First-principles data

At the PBE level, Cs2Cd2Cl3Br3 (P-6m2, no. 187) (remark: without LO-TO splitting) shows a highest Γ-point phonon frequency of 224 1/cm.
When unstrained GaN (P63mc) is measured, the highest zone-centre phonon is 692 cm⁻¹ (300 K, inelastic x-ray scattering). At the PET-OMAD-S (machine-learned potential) level, hexagonal GaN (-1.2% uniaxial strain along [1-100]) (remark: without LO-TO splitting) shows a highest Γ-point phonon frequency of 677 1/cm.
At the PET-OMAD-S (machine-learned potential) level, YAl2GaN4 (I4/mmm) (remark: without LO-TO splitting) shows a highest Γ-point phonon frequency of 730 1/cm.
Experimentally, HgTe (zinc blende, F-43m) has a highest zone-centre phonon of 116 cm⁻¹ (film, 1.5 K, resonant Raman scattering). According to MACE-MPA-0 (machine-learned potential), HgTe (P3221) (at 0.5 GPa) (remark: without LO-TO splitting) has a highest Γ-point phonon frequency of 165 1/cm.
At the PBE level, SrPbTi2O6 (Fm-3m, no. 225) (remark: without LO-TO splitting) shows a highest Γ-point phonon frequency of 786 1/cm.
According to PET-OMat-S (machine-learned potential), YInN2 (Pm, no. 6) (remark: without LO-TO splitting) has a highest Γ-point phonon frequency of 545 1/cm.
At the PET-OMAD-S (machine-learned potential) level, NbWAl6 (P4/mmm, no. 123) (remark: without LO-TO splitting) shows a highest Γ-point phonon frequency of 366 1/cm.
According to r2SCAN, grattarolaite (Fe3PO7) (R3m, no. 160) (-2.25% biaxial strain in the (0001) plane) (remark: not the ground state; without LO-TO splitting) has a highest Γ-point phonon frequency of 1056 1/cm.
According to PET-OMat-S (machine-learned potential), Ga3Al3P2N4 (Cm, no. 8) (remark: without LO-TO splitting) has a highest Γ-point phonon frequency of 628 1/cm.
According to PBE, a two-dimensional (2D) nanosheet of Sb2Te3 (+1.6% uniaxial strain along a shortest lattice vector, other dimensions held) (remark: without LO-TO splitting) has a highest Γ-point phonon frequency of 167 1/cm.
According to r2SCAN, hcp Cu (P63/mmc, no. 194) (remark: without LO-TO splitting) has a highest Γ-point phonon frequency of 259 1/cm.
According to MACE-MPA-0 (machine-learned potential), SrPbSn2O6 (Pmm2, no. 25) (remark: without LO-TO splitting) has a highest Γ-point phonon frequency of 694 1/cm.
According to PBE, Mn3B (Cmcm) (remark: doubtful; without LO-TO splitting) has a highest Γ-point phonon frequency of 641 1/cm.
According to PBEsol, Mg2ZrTiO6 (I4/m, no. 87) (remark: without LO-TO splitting) has a highest Γ-point phonon frequency of 885 1/cm.
At the MACE-MPA-0 (machine-learned potential) level, Ag2Au7Sn3 (P3m1) (remark: without LO-TO splitting) shows a highest Γ-point phonon frequency of 118 1/cm.
According to PET-OMat-S (machine-learned potential), matlockite (PbFCl) (P4/nmm) (remark: without LO-TO splitting) has a highest Γ-point phonon frequency of 282 1/cm.
At the SevenNet-l3i5 (machine-learned potential) level, YSc2N3 (Immm, no. 71) (-0.5% uniaxial strain along [100]) (remark: without LO-TO splitting) shows a highest Γ-point phonon frequency of 559 1/cm.
According to PET-OMat-S (machine-learned potential), a two-dimensional (2D) nanosheet of Sb2SeTe2 (+0.5% biaxial strain in its plane) (remark: without LO-TO splitting) has a highest Γ-point phonon frequency of 172 1/cm.
At the MACE-MPA-0 (machine-learned potential) level, Pb2SbNbO6 (Pmm2) (remark: without LO-TO splitting) shows a highest Γ-point phonon frequency of 794 1/cm.
According to PBE, Ca3PSb (Pmm2, no. 25) (-2.25% biaxial strain in the (010) plane, other dimensions held) (remark: without LO-TO splitting) has a highest Γ-point phonon frequency of 278 1/cm.
According to PBE, KYS2 (R-3m) (remark: without LO-TO splitting) has a highest Γ-point phonon frequency of 264 1/cm.
According to MACE-MPA-0 (machine-learned potential), ScGaO3 (R32, no. 155) (remark: without LO-TO splitting) has a highest Γ-point phonon frequency of 628 1/cm.
At the PBE level, Cd2AsCl (P3m1, no. 156) (remark: without LO-TO splitting) shows a highest Γ-point phonon frequency of 196 1/cm.
According to PBE+D3(BJ), InBNSb (P3m1, no. 156) (remark: without LO-TO splitting) has a highest Γ-point phonon frequency of 843 1/cm.